SnTe$_{0.9}$S$_{0.1}$ (Pnma), random solid solution by r²SCAN+rVV10 -> cell volume per atom 31.6 Å³ per atom
YBr$_2$F (P6$_3$/mmc) by r²SCAN+rVV10 -> cell volume per atom 23.7 Å³ per atom
La$_2$CuS$_4$ (P2$_1$/c) by r²SCAN -> cell volume per atom 22.2 Å³ per atom; vs experiment: volume = 21.90 Å³/atom (diffraction)
C$_8$H$_7$CdFO$_6$ (P$\bar{1}$) by r²SCAN+rVV10 -> cell volume per atom 9.8 Å³ per atom; vs experiment: volume = 10.26 Å³/atom (294 K, diffraction)
YCuO$_3$ (Pnma) by r²SCAN -> cell volume per atom 11.2 Å³ per atom
Mg$_{0.257}$Hg$_{0.743}$Te (F$\bar{4}$3m), random solid solution by r²SCAN+rVV10 -> cell volume per atom 34.4 Å³ per atom
SiAs$_2$ (silicon diarsenide) (C2/m) by r²SCAN+rVV10 -> cell volume per atom 23.7 Å³ per atom; vs experiment: SiAs2 (Pa-3): volume = 18.21 Å³/atom (diffraction)
Cu$_2$Ti$_{0.75}$La$_{0.25}$In (Fm$\bar{3}$m), random solid solution by r²SCAN -> cell volume per atom 16.2 Å³ per atom